Simulation summary

DFT-LDA predicts that the point defect Br_Se (site 1 of 6) in a sheet of WMo4S4Se6 (on 1 of 12 sublattice sites) (remark: doubtful) has a vacuum work function of 4.47 eV.
HSE06+D3(BJ) predicts that a sheet of V2CrS6 (C2/m) (layer count 1) has a vacuum work function of 6.40 eV.
HSE06 hybrid DFT gives the (100) surface plane of RuZn3 (I4/mmm) (7.4-Å-thick slab) a vacuum work function of 4.16 eV.
BEEF-vdW predicts that a sheet of NiTa2S6 (C2/m) (2-layer slab) has a vacuum work function of 5.83 eV.
HSE12s predicts that a (10-10) film of Fe2Ge (roughly 11 Å in thickness, outermost Fe sites occupied by Pt) (remark: doubtful) has a vacuum work function of 4.93 eV.
HSE06 hybrid DFT gives the (001) surface plane of NbAu2 (I4/mmm) (18.1-Å-thick slab) a vacuum work function of 4.24 eV.
r2SCAN meta-GGA gives the (100) surface plane of TaCo2Al5 (I4/mmm) (3.9-Å-thick slab) a vacuum work function of 4.47 eV.
MGGAC predicts that the (110) surface plane of Sc5Pt4Sn (P4/mmm) (9.2-Å-thick slab) has a vacuum work function of 3.76 eV.
r2SCAN meta-GGA gives the (110) surface of Ti8N3O2 (C2/m) (15.1 Å film) a vacuum work function of 3.57 eV.
r2SCAN+D4 predicts that the (0001) surface plane of hcp Ca (P63/mmc) (9.6-Å-thick slab) has a vacuum work function of 3.10 eV. As measured, Ca (Fm-3m) has a work function of 2.87 eV.
r2SCAN+SOC gives the (110) surface plane of V5Mo4Rh (P4/mmm) (8.6-Å-thick slab) a vacuum work function of 4.68 eV.
TASK predicts that the (110) surface plane of CrAl (Imma) (11.0-Å-thick slab) (remark: doubtful) has a vacuum work function of 4.21 eV.
HSE06 hybrid DFT gives the (11-20) surface plane of Hf2ZrN2 (R3m) (6.4-Å-thick slab) a vacuum work function of 3.50 eV.
r2SCAN meta-GGA predicts that the (11-20) surface plane of Hf2CSe MAX phase (5.1-Å-thick slab) has a vacuum work function of 3.76 eV.
r2SCAN+SOC gives the (110) surface plane of HfRhPdSn (F-43m) (6.9-Å-thick slab) a vacuum work function of 4.17 eV.
DFT-LDA predicts that the neutral point defect Vac_Se (next to 1 Cr and 2 Nb) in a sheet of NbCr2Se6 (periodic cell with 27 atoms) (remark: doubtful) has a vacuum work function of 5.53 eV.
r2SCAN meta-GGA gives the (001) surface plane of Ti6CN2 (P42/mnm) (13.7-Å-thick slab) a vacuum work function of 3.03 eV.
MVS gives the (100) surface plane of NbRh2Zn (I4/mmm) (8.1-Å-thick slab) a vacuum work function of 4.44 eV.
r2SCAN meta-GGA gives the (10-10) surface plane of Nb2V3Al (P63/mmc) (4.2-Å-thick slab) a vacuum work function of 3.57 eV.
HISS gives the (110) surface of MgSc3Ru2 (P4/mmm) (4.5 Å film) a vacuum work function of 3.72 eV.
DFT (PBEsol) gives the (110) surface plane of Ag4Sn (I4/m) (13.8-Å-thick slab) a vacuum work function of 4.17 eV.
DFT (PBEsol) gives the (10-10) surface of Mg2Ge (P-62m) (12.3 Å film) a vacuum work function of 3.67 eV.
r2SCAN meta-GGA predicts that the (010) surface of SrCa3Zn (Cm) (6.2 Å film) has a vacuum work function of 2.79 eV.
DFT-LDA gives the (010) surface plane of TiFeSi (Pnma) (9.7-Å-thick slab) (remark: doubtful) a vacuum work function of 4.86 eV.
HSE06 hybrid DFT gives the (11-20) surface plane of ZrAuIn (P63mc) (6.9-Å-thick slab) a vacuum work function of 4.49 eV.
DFT-LDA gives the (101) surface plane of TiCuGeSi (P4/nmm) (10.0-Å-thick slab) a vacuum work function of 5.15 eV.
r2SCAN+D3(BJ) predicts that the (010) surface plane of Ti2ZnGe3 (Amm2) (9.1-Å-thick slab) has a vacuum work function of 4.64 eV.
r2SCAN meta-GGA predicts that the (101) surface of La5In3 (I4/mcm) (11.0 Å film) has a vacuum work function of 3.13 eV.
optB88-vdW predicts that the (100) surface plane of Pt8PdAl2 (C2/m) (13.3-Å-thick slab) has a vacuum work function of 4.98 eV.
SG4 gives a (11-20) film of W2Al (about 13 Å thick ({110} on the underlying cubic axes), with Cu for the outermost Al) a vacuum work function of 4.76 eV.
HSE03 gives the (10-11) surface plane of MoPd4 (R-3m) (7.1-Å-thick slab) a vacuum work function of 4.80 eV.
DFT (PBEsol) predicts that the (110) surface plane of Y8IrZn2 (C2/m) (14.5-Å-thick slab) has a vacuum work function of 3.12 eV.